Computed values

trigonal Rh₂SbTe₆ (space group P-31m); r2SCAN+rVV10; volume: 26.3 Å³/atom
tetragonal IrO₇N₂ (space group P4₂/mnm); r2SCAN+rVV10; volume: 14.2 Å³/atom
tetragonal CdTiRbAs₂ (space group I-4m2); r²SCAN; volume: 27.3 Å³/atom
monoclinic Ti₂O₃ (titanium(III) oxide) (space group C2/m); r2SCAN+U; volume: 11.1 Å³/atom; vs measured: Ti2O3 (R-3c): volume 10.53 Å³/atom (diffraction)